cubic indium nitride / HSE12s / calculated band gap 0.70 eV [experiment: band gap = 0.61 eV (zincblende, direct)]
ordered In<sub>0.5</sub>Ga<sub>0.5</sub>Bi [P-4m2], lattice fixed to that of InGaSb<sub>2</sub> / BLYP / calculated band gap 0.00 eV
Al<sub>5</sub>AsP<sub>2</sub>Sb<sub>2</sub> [R3m] / r²SCAN+SOC / calculated smallest direct gap 0.711 eV
D022 Ni<sub>3</sub>V, -0.8% strain applied along the [001] axis / r²SCAN-L / average volume per atom 11.0 Å³ per atom [experiment: unstrained Ni3V (I4/mmm): volume = 11.31 Å³/atom (diffraction)]
Cd<sub>3</sub>HgMn<sub>2</sub>Te<sub>6</sub> [P3m1] / r²SCAN+rVV10 (remark: not the ground state) / E<sub>f</sub> -0.46 eV atom⁻¹
calcium metavanadate [C2/m], under biaxial strain of -4.5% in the (001) plane, other dimensions fixed / RS-DDH / calculated band gap 5.38 eV
InN<sub>2</sub>SSc<sub>4</sub> [P-6m2] / PBEsol (remark: without LO-TO splitting) / highest phonon wavenumber at q = 0 (without LO–TO splitting) 461 cm-1
CaCs<sub>2</sub>MgP<sub>2</sub> [P-4m2] / r²SCAN0 / calculated smallest direct gap 3.167 eV